Calculated properties

According to PBEsol, intermetallic CaHfCu₁₀ [P6/mmm, #191] has an E_form of -0.05 eV atom⁻¹.
According to PBEsol, KBe2BO3F2 [R32] (+1.6% uniaxial strain along [11-20], other dimensions held) has a conduction-band effective mass of 0.58 m₀.
At the MACE-MPA-0 (machine-learned potential) level, PdNiGe (palladium nickel germanide) [P4/nmm, #129] shows an E_form of -0.46 eV atom⁻¹.
At the r²SCAN+D3(BJ) level, Sb₄SeTe₅ [P1, #1] (biaxial ε∥ = -1%, (010) plane) shows a strain energy of 1.155 meV per atom and an average in-plane normal stress (+ tensile, − compressive) of -0.575 GPa.
At the EAM (force field) level, intermetallic Pd₂Co₃ [R3̄m, #166] shows a C44 of 55.00 GPa.
Measurements on unstrained SiO2 (P63/mmc) find a volume of 15.23 Å³/atom (diffraction). According to PET-OMAD-S (machine-learned potential), beta-tridymite SiO2 [P63/mmc] (-0.8% uniaxial strain along [0001]) has a cell volume per atom of 17.1 Å^3/atom.
At the PBEsol level, Al3P2As [P3m1] (+0.5% uniaxial strain along [0001]) shows a strain energy of 0.225 meV per atom and a uniaxial stress σ (positive in tension) of 0.730 GPa.
At the PBE level, intermetallic AgCu₂Al [R3̄m, #166] (under 16 GPa) shows a DOS within ~0.2 eV of EF of 0.260 states/eV per atom.
At the PBEsol level, PbSi5C3Ge3 [P3m1] (+2.25% uniaxial strain along [1-100], other dimensions held) shows a mean nearest-neighbour (NN) spacing of 2.092 Å, a shortest Si–X distance (X in the first shell) of 1.875 Å and a maximum distance from Si to its first-shell neighbors of 2.387 Å.
According to vdW-DF-cx, SnGeO₂ [P4/nmm, #129] has a cell volume per atom of 16.1 Å^3/atom.
At the LDA level, Cd₂SSe [P4/mmm, #123] shows a DOS within ~0.4 eV of EF of 0.283 states/eV per atom, a shear modulus (VRH average) of 37.21 GPa, a Young's modulus E in the Hill approximation of 96.84 GPa and a Poisson's ratio from the Hill-averaged bulk and shear moduli of 0.301.
According to PBEsol, Ta₆GeSi [Pm3̄, #200] (biaxial ε∥ = +1%, (001) plane) has a cell volume per atom of 16.8 Å^3/atom.
According to PBEsol, Na₃As (sodium arsenide) [Fm3̄m, #225] (remark: without LO-TO splitting) has an ω_max(Γ) of 180 cm⁻¹.
According to PBE, intermetallic La₅Ni₆Ga₁₁ [Cmmm, #65] has a unit-cell edge length a of 13.72 Å, a lattice parameter b of 14.08 Å and a unit-cell parameter c of 4.241 Å.
At the PBEsol level, ZrTa₂Nb₃N₆ (zirconium tantalum niobium nitride) [Cm, #8] (ε_[001] = -1.5%, uniaxial) shows a maximum distance from Nb to its first-shell neighbors of 2.238 Å and an average lateral strain of 0.390 %.
According to PET-OMAD-S (machine-learned potential), intermetallic RhHgPb₄ [I422, #97] (remark: without LO-TO splitting) has an ω_max(Γ) of 151 cm⁻¹.